- Ge3Si5 in Pm, P substituting for Si (site 1 of 5), 1 in 20: GFN1-xTB (tight binding) calculated widest gap near the Fermi level 0.406 eV, calculated gap between filled and empty levels 0.000 eV
- cubic ordered GaAs₀.₇₅P₀.₂₅ in P4̄3m, antimony substituting for phosphorus (Sb_P), 1 of 4 replaced: BLYP calculated widest gap near the Fermi level 0.628 eV, calculated gap between filled and empty levels 0.628 eV; vs experimental value: GaAs0.75P0.25 (alloy, F-43m): band gap 1.72 eV (film, photoluminescence)
- rhombohedral ordered Cd₀.₅Zn₀.₅S in R3m, neutral sulfur-site vacancy (V_S) (next to 4 Zn), 32-atom host supercell: HSE06@PBE calculated widest gap near the Fermi level 2.004 eV, calculated gap between filled and empty levels 2.004 eV
- rhombohedral ordered In₀.₅Ga₀.₅S₀.₅Se₀.₅ in R3m: LDA calculated widest gap near the Fermi level 0.561 eV, calculated gap between filled and empty levels 0.561 eV
- cubic SnS₂ in Fd3̄m, neutral antisite tin on the sulfur sublattice (Sn_S), 24-atom host supercell: RPBE calculated widest gap near the Fermi level 0.283 eV, calculated gap between filled and empty levels 0.058 eV; vs experimental value: undoped SnS2 (hexagonal, P-3m1): band gap 2.22 eV (300 K)
- tetragonal CdLu₂S₄ in I4₁/amd, titanium substituting for lutetium (Ti_Lu), 1 of 8 replaced: PBEsol calculated widest gap near the Fermi level 0.756 eV, calculated gap between filled and empty levels 0.000 eV; vs experimental value: undoped CdLu2S4 (Fd-3m): band gap 2.5 eV (powder, 300 K, optical)
- monoclinic ordered Sn₀.₅Ge₁.₅SiN₄ in Pm, indium substituting for germanium (In_Ge) (site 2 of 3), 1 of 6 replaced: PW91 calculated widest gap near the Fermi level 1.871 eV, calculated gap between filled and empty levels 0.000 eV
- monoclinic Al₅ScN₆ in Cm, carbon substituting for nitrogen (C_N) (site 5 of 6), 1 of 18 replaced: RPBE calculated widest gap near the Fermi level 3.139 eV, calculated gap between filled and empty levels 0.276 eV
- rhombohedral AlScCO in R3̄m, phosphorus substituting for carbon (P_C), 1 of 8 replaced: r²SCAN calculated widest gap near the Fermi level 0.563 eV, calculated gap between filled and empty levels 0.000 eV
- trigonal ordered Mg₀.₁₂₅Zn₀.₈₇₅O in P3m1: HSE06 calculated widest gap near the Fermi level 2.654 eV, calculated gap between filled and empty levels 2.654 eV
- trigonal BiNaTeSe in P3m1: HSE06 calculated widest gap near the Fermi level 1.081 eV, calculated gap between filled and empty levels 1.081 eV
- monoclinic ordered Mg₀.₂₅Zn₀.₇₅O in Pm, neutral interstitial lithium atom (Liᵢ), 32-atom host supercell: PBEsol calculated widest gap near the Fermi level 1.159 eV, calculated gap between filled and empty levels 0.000 eV; vs experimental value: Mg0.25Zn0.75O (alloy, P63mc): band gap 3.83 eV (film, optical absorption)
- monoclinic ordered PbSn₂Se₁.₅Te₁.₅ in P2/m, bismuth substituting for lead (Bi_Pb) (next to 2 Se and 4 Te), 1 of 4 replaced: LAK calculated widest gap near the Fermi level 0.616 eV, calculated gap between filled and empty levels 0.000 eV
- tetragonal NbK₃O₈ in I4̄2m, calcium substituting for potassium (Ca_K) (12-fold site), 16.7% Ca doping: PBE0 calculated widest gap near the Fermi level 3.525 eV, calculated gap between filled and empty levels 0.000 eV, net spin moment of the cell 1 μB, largest spin moment on one atom 0.458 μB
- trigonal Al₂YN₃ in P3̄m1, neutral antisite aluminum on the yttrium sublattice (Al_Y), 24-atom host supercell: LDA calculated widest gap near the Fermi level 1.153 eV, calculated gap between filled and empty levels 1.153 eV
- rhombohedral ordered LiTa₀.₅Nb₀.₅O₃ in R3, neutral antisite lithium on the niobium sublattice (Li_Nb), 40-atom host supercell: PBE calculated widest gap near the Fermi level 3.334 eV, calculated gap between filled and empty levels 0.000 eV
- monoclinic Al₂GaN₃ in Cm: PBE+D3 calculated widest gap near the Fermi level 3.233 eV, calculated gap between filled and empty levels 3.233 eV; vs experimental value: Al2GaN3 (alloy, P63mc): band gap 4.87 eV (film, optical transmittance and reflectance)
- PbCdF4 in R-3m, Ga substituting for Pb, 25% Ga: PBE calculated widest gap near the Fermi level 3.094 eV, calculated gap between filled and empty levels 0.000 eV
- W4S3O5, sheet: PBEsol0 calculated widest gap near the Fermi level 2.721 eV, calculated gap between filled and empty levels 2.721 eV
- monoclinic Al₃Ga₂InN₆ in Cm, neutral interstitial oxygen atom (Oᵢ), 36-atom host supercell: HSE06@PBE calculated widest gap near the Fermi level 3.278 eV, calculated gap between filled and empty levels 3.278 eV
- MgGeO₃ ilmenite, neutral magnesium-site vacancy (V_Mg), 40-atom host supercell: WC calculated widest gap near the Fermi level 3.588 eV, calculated gap between filled and empty levels 0.016 eV; vs experimental value: undoped MgGeO3 (Pbca): optical gap 5.68 eV (polycrystal, 295 K, diffuse reflectance)
- rhombohedral TiSiC₂ in R3m: HSE03 calculated widest gap near the Fermi level 1.931 eV, calculated gap between filled and empty levels 1.931 eV
- trigonal AlGa₄InN₆ in P3m1, neutral antisite indium on the gallium sublattice (In_Ga) (site 2 of 4), 36-atom host supercell: TPSS calculated widest gap near the Fermi level 0.704 eV, calculated gap between filled and empty levels 0.704 eV
- zinc-blende GaP in F-43m, Ge substituting for Ga, 25% Ge: r2SCAN+D3(BJ) calculated widest gap near the Fermi level 0.771 eV, calculated gap between filled and empty levels 0.000 eV; vs experimental value: undoped GaP (sphalerite, F-43m): band gap 2.35 eV (298 K)
- TiO2 in Fd-3m, Ge substituting for Ti, 1 in 8: revPBE calculated widest gap near the Fermi level 3.486 eV, calculated gap between filled and empty levels 3.486 eV; vs experimental value: undoped TiO2 (anatase, I41/amd): band gap 3.2 eV
- sinoite (Si₂N₂O): HSE06@PBE calculated widest gap near the Fermi level 6.397 eV, calculated gap between filled and empty levels 6.397 eV
- 2H-MoS2 in P63/mmc: LDA calculated widest gap near the Fermi level 0.718 eV, calculated gap between filled and empty levels 0.718 eV
- monoclinic Ge₂SiN₄ in Cc, neutral silicon-site vacancy (V_Si), 28-atom host supercell: PBE calculated widest gap near the Fermi level 1.782 eV, calculated gap between filled and empty levels 0.049 eV
- chalcopyrite InAgS₂ in I4̄2d: revTPSS calculated widest gap near the Fermi level 0.512 eV, calculated gap between filled and empty levels 0.512 eV; vs experimental value: band gap 1.9 eV (chalcopyrite, direct, at unspecified low temperature, electroreflectance)
- CsGeBr2I in Pm: PBEsol calculated widest gap near the Fermi level 0.446 eV, calculated gap between filled and empty levels 0.446 eV
- SiP, neutral antisite silicon on the phosphorus sublattice (Si_P) (site 1 of 3) in a sheet, 36-atom host supercell: SCAN calculated widest gap near the Fermi level 1.100 eV, calculated gap between filled and empty levels 1.002 eV
- tetragonal SnSSe in I4₁md: PBEsol calculated widest gap near the Fermi level 0.500 eV, calculated gap between filled and empty levels 0.500 eV; vs experimental value: SnSSe (alloy, P-3m1): band gap 1.59 eV (nanostructure, diffuse reflectance)